Formula & Symmetry & Case & Functional & Result & measured \\
\hline
Sr2GdAlO5 & #69 & - & r²SCAN & density 5.97 g cm⁻³; energy relative to competing phases 27 meV per atom; atomization energy per atom 6.13 eV/atom & - \\
LaAgSi & #109 & - & r²SCAN & ΔHf -0.6 eV/atom & - \\
ZrAl6 & #65 & H_i & PBEsol & binding energy of a single interstitial H atom -0.42 eV; volume change on inserting one H atom 2.5 Å^3; total magnetic moment of the cell with one extra H atom relative to the pristine cell 0.00 Bohr magnetons & - \\
TiNb3Ni12 & Pmm2 & - & r²SCAN & average volume per atom 12 Å^3/atom & - \\
GaO(OH) & #36 & - & r²SCAN & ΔHf -1.7 eV/atom & GaO(OH) (Pnma): formation enthalpy = -705.1 kJ/mol (powder, from solubility measurements and heat-capacity entropy) \\
Mg4PtO6 & #12 & - & r²SCAN & computed Eg (direct) 2.81 eV & - \\
Sr3Sc2O6 & #139 & - & r²SCAN & computed band gap Eg 3.0 eV & - \\
KIn3Cl4 (001) surface & #11 & - & r²SCAN+rVV10 & IP 5.5 eV & - \\
NaIrSe2 & R-3m & - & HSE06 & computed band gap Eg 1.8 eV & - \\
CuI, doped with 10^15 cm⁻³ Zn, grown at 350 °C with anion share 0.8 & - & - & VASP (PBEsol with hybrid band edges) & log10 of the hole concentration in cm⁻³ 19.21; thermal ionisation energy of the acceptor 0.150 eV & - \\
HfO2: monoclinic HfO2 with 1 N and 1 Si added, and 1 O removed, in charge state +2, structure aeb522 & - & - & our DFT code (PBEsol) & energy relative to the starting structure 2.18 eV & - \\
TbRu2Si2 (001) surface & #139 & alternative slab cut & r²SCAN & γ_surf 1.7 J/m2 & - \\